Calculated properties

Task: estimate the r2SCAN+rVV10 result for indium(II) telluride (P6$_3$/mmc, hexagonal).
Answer: K$_0$ 48 GPa
In experiments on InTe (I4/mcm), the bulk modulus is 28.7 GPa (high-pressure diffraction).

Task: estimate the DFT-r2SCAN result for O1 Se1 Zn2 (I-42d, tetragonal).
Answer: K$_0$ 98 GPa

Task: estimate the DFT-r2SCAN result for RbBaSb (P63/mmc).
Answer: K$_0$ 23 GPa

Task: estimate the DFT-r2SCAN result for Rb2Mo2O7 (P-3m1).
Answer: K$_0$ 17 GPa

Q: What does DFT-PBEsol give for Al2 Ga1 K1 P4 Zn1 (P3m1, trigonal)?
A: The K$_0$ is 59 GPa.

Q: What does r2SCAN+rVV10 give for Bi1 Sb1 Sr1 (Cmmm, orthorhombic)?
A: The K$_0$ is 39 GPa.

Task: estimate the DFT (LDA) result for Ag1 Au3 Ti1 (Cm, monoclinic).
Answer: K$_0$ 182 GPa

Q: What does r2SCAN+rVV10 give for chalcopyrite CdGeAs2 (I-42d)?
A: The K$_0$ is 64 GPa.
When it is measured, the bulk modulus is 69.9 GPa (from the measured elastic constants of Hailing et al. 1982).

Task: estimate the DFT-r2SCAN result for lutetium triiodide (R-3c, rhombohedral).
Answer: K$_0$ 18 GPa

Q: What does DFT-r2SCAN give for Au1 Ca1 O2 (Cmce, orthorhombic)?
A: The K$_0$ is 99 GPa.

Q: What does DFT-r2SCAN give for ordered Ga$_{0.25}$Al$_{0.75}$As (P6$_3$mc, hexagonal)?
A: The K$_0$ is 75 GPa.

Task: estimate the DFT-r2SCAN result for CaNi8F24 (R32).
Answer: K$_0$ 56 GPa

Q: What does r2SCAN+D4 give for CdSb2Se2S2 (C2/m)?
A: The K$_0$ is 26 GPa.

Q: What does DFT-r2SCAN give for Ga1 Ni1 Ta1 (F-43m, cubic)?
A: The K$_0$ is 183 GPa.

Q: What does DFT-r2SCAN give for Be2 Ge3 O8 (Pmn2$_1$, orthorhombic)?
A: The K$_0$ is 222 GPa.

Task: estimate the DFT-r2SCAN result for Na2BaMo2O8 (C2/c).
Answer: K$_0$ 20 GPa

Q: What does r2SCAN+rVV10 give for SnGeSe2 (P21/c)?
A: The K$_0$ is 31 GPa.

Task: estimate the r2SCAN+rVV10 result for Ca2Pr3As4Br (R-3m).
Answer: K$_0$ 54 GPa

Task: estimate the r2SCAN+rVV10 result for Co2 Cr1 Rh3 S8 (R-3m, rhombohedral).
Answer: K$_0$ 106 GPa

Task: estimate the r2SCAN+rVV10 result for ordered K$_{0.5}$Na$_{0.5}$MgHF$_2$ (Immm, orthorhombic).
Answer: K$_0$ 62 GPa

Q: What does DFT-r2SCAN give for Hf2CoCuSn2 (I-42d)?
A: The K$_0$ is 132 GPa.

Q: What does DFT-r2SCAN give for ZnAl (I41md)?
A: The K$_0$ is 79 GPa.

Q: What does DFT-r2SCAN give for cubic perovskite barium thorium oxide?
A: The K$_0$ is 120 GPa.

Task: estimate the DFT-PBEsol result for Mg4NiGe (P4/nbm).
Answer: K$_0$ 59 GPa

Q: What does DFT-r2SCAN give for Ir1 Pt4 Se4 (P2$_1$/c, monoclinic)?
A: The K$_0$ is 144 GPa.

Task: estimate the r2SCAN+U result for Fe1 Mo1 O6 Pb2 (C2/m, monoclinic).
Answer: K$_0$ 163 GPa

Q: What does DFT-PBEsol give for Mo11 N22 Na6 Zn5 (P3m1, trigonal)?
A: The K$_0$ is 192 GPa.

Q: What does DFT-r2SCAN give for Co1 Ga2 (P4/mmm, tetragonal)?
A: The K$_0$ is 133 GPa.

Q: What does DFT-PBEsol give for Sc1 Tc2 Zr1 (Fm-3m, cubic)?
A: The K$_0$ is 168 GPa.

Q: What does DFT-r2SCAN give for Bi4 Cu1 Ir7 Se8 Sn1 Te3 (R3, rhombohedral)?
A: The K$_0$ is 118 GPa.

Task: estimate the DFT-r2SCAN result for NbGe (Pnma).
Answer: K$_0$ 141 GPa

Q: What does DFT-r2SCAN give for Ag1 As4 Ga1 Si2 (Pc, monoclinic)?
A: The K$_0$ is 74 GPa.